Calculated properties

formula	symmetry	system	experiment	functional	remark	largest spin moment on one atom [μB]
TiBrCl	P4/nmm, No. 129	-	-	LDA	-	2.124
VBiP₂Br₂	Pm, No. 6	atomically thin sheet, 1 layer thick	-	LDA	-	0.000
3R-CrAgO₂(10-10) slab	-	5.2 Å thick layer	-	PBE	not the ground state	3.227
stannite SnCoCu₂S₄	-	-	-	LDA+U	-	2.217
BaSrMn2O6	P-6m2	-	-	r2SCAN	not the ground state	2.796
FeKSe₂	C2/c, No. 15	-	ordered moment 3 μB (powder, for Fe, neutron diffraction)	PBE	-	2.691
Zr2VWS8	-	sheet	-	PBEsol	not the ground state; doubtful	0.949
BAl₃N₄	P-43m, No. 215	Co atom occupying a B lattice site, 1 of 4 replaced	-	LDA	-	2.483
2H delafossite CuGaO₂	-	neutral Cu monovacancy, supercell size: 32 atoms	-	PBE	-	0.134
BaSrO2	P4/mmm	Cs substituting for Ba, 1 in 8	-	vdW-DF-cx	-	0.158
Mn₂LiNaO₄	Pmm2, No. 25	-	-	PBEsol	-	3.600
SrEuAsI(11-20) slab	R3m, No. 160	8.9 Å thick layer	-	PBEsol	-	6.675